compound & system & functional & atomic volume [Å³ per atom] & experiment \\
\hline
ferrite (iron) & +3% biaxial strain parallel to (001) & DFT (PBE) & 11.8 & unstrained Fe (Im-3m): volume 11.84 Å³/atom (diffraction) \\